DFT results

Formula; Symmetry; System; Theory; Remark; Result; experiment
Zn16Si17Sb31; No. 5; spin-paired calculation; HSEsol; -; calculated band gap 0.0 eV; -
SbPO4; P21/m; -; r2SCAN+rVV10; -; energy of formation -2.1 eV/atom; -
Fe5Sn; No. 164; -; r2SCAN meta-GGA; -; "shear modulus 56 GPa; Young's modulus 149 GPa"; -
Ag3Al; P4/nmm; (001) surface; r2SCAN meta-GGA; -; surface energy 1.0 J/m2; -
Bi8Ge5SiO24; I-4; -; r2SCANh; -; volume 15 Å³/atom; -
In3PS3; No. 156; -; HSE06 hybrid DFT; -; calculated least direct gap 1.42 eV; -
BaBe2N2; No. 140; -; r2SCAN, with the LDA for the positron; -; positron lifetime in the perfect crystal 171 ps; -
LiMgCuAl; F-43m; (110) surface; DFT (PBEsol); -; work function 3.7 eV; -
MgZrF6; Fm-3m; gap: HSE06, wavelength: 589, thickness: 500; an independent-particle absorption spectrum (r2SCAN, shifted to HSE06's gap); -; "calculated height of the onset of absorption above the band gap 0.03 eV; refractive index at 589 nm 1.41; birefringence at 589 nm 0.000"; -
rhombohedral CrCl3; R-3; -; r2SCAN+U+rVV10; the magnetic order is undecided; net moment 0.8 μB/atom; saturation moment per atom 0.75 μB (rhombohedral low-temperature phase, in a saturating field, 2 K, magnetization)
CaMg2Rh; No. 62; -; r2SCAN meta-GGA; -; energy of formation -0.4 eV/atom; -
Ag8GaAl2 (51-1); No. 12; -; r2SCAN meta-GGA; -; work function 4.6 eV; -
Ca2Pd2Ag (112); No. 71; -; r2SCAN meta-GGA; -; "adsorption energy of OH by r2SCAN -1.61 eV; adsorption energy of OOH by r2SCAN 1.71 eV; adsorption energy of OH less that of OOH by r2SCAN -3.32 eV"; -
ZrBe16Ge15As32; No. 81; -; r2SCANh; -; volume 20 Å³/atom; -
HfMn6Si6; P6/mmm; -; r2SCAN meta-GGA; -; "largest atomic moment 2.19 μB; magnetisation 0.00 T; size of the spin polarisation at Fermi level 0.00 %; lead of parallel spins over the best other order -26 meV per magnetic atom"; -
Sr2La2O5; No. 64; -; DD-r2SCANH with spin-orbit coupling; -; calculated band gap 5.9 eV; -
TlSbTe2 (0001); No. 166; same facet, different termination; r2SCAN+rVV10; -; surface energy 0.4 J/m2; -
B-type Lu2O3; -; -; r2SCAN meta-GGA; -; energy of formation -3.8 eV/atom; Lu2O3 (body-centred cubic, Ia-3): formation enthalpy -448.9 kcal/mol, or -3.893 eV/atom (298.15 K)
Ti3Se; No. 63; carbon interstitial defect (C(i)); r2SCAN meta-GGA; -; "binding energy of one added C atom 1.92 eV; volume that one added C atom takes up 4.0 Å³; change of the cell's net moment with one C atom added 0.00 μB"; -
tetragonal TlInSe2; No. 140; -; DD-r2SCANH with spin-orbit coupling; -; excess of the least direct gap over the band gap by DD-r2SCANH 0.00 eV; -
Cu2GaAlTe4; No. 82; copper interstitial (Cu(i)); the study of a defect in HSE06 (with r2SCAN+rVV10's lattice and size correction); -; "defect's donor level by HSE06, below the conduction-band bottom 0.72 eV; defect's acceptor level by HSE06, above the valence-band top 0.97 eV; defect's deepest level by HSE06, from the nearer band edge 0.72 eV"; -
Mg15CdTe8S8; No. 5; -; HSEsol; -; volume 27 Å³/atom; -
orthorhombic KSCN (112); -; -; r2SCAN+rVV10; -; ionization energy 5.6 eV; -
Ba2MnO3; C2/c; -; r2SCAN meta-GGA; -; volume 17 Å³/atom; Ba2MnO3 (Cc): volume 17.88 Å³/atom (diffraction)
Hf3Zr2Al2Si2; No. 14; -; r2SCAN meta-GGA; -; net moment 0.0 μB/atom; -
NbFeSi2; No. 55; neutral iron vacancy (V(Fe)); r2SCAN meta-GGA; -; change of the net moment by a vacancy 1.66 μB; -
Mg3NiRh2 (100); No. 65; -; r2SCAN meta-GGA; -; surface energy 1.6 J/m2; -
ZrPdAl2 (130); No. 63; -; RPA, on RPBE's structures; -; adsorption energy of CO in the RPA -1.71 eV; -
CuZn3InS5; No. 20; elements: metals; r2SCAN meta-GGA; -; energy of the cheapest swap of two unlike atoms 0.27 eV; -
MgPd2Sn2 (010); No. 59; -; RPBE; -; adsorption energy of whole CO2 in RPBE -0.65 eV; -
Cu2HgSnSe3S; No. 8; -; HSE06 hybrid DFT; -; net moment 0.0 μB/atom; -
chalcopyrite AgInS2; No. 122; -; a fit to the RPA's screening (on r2SCAN's bands); -; inverse range of the screening 1.22 Å⁻¹; -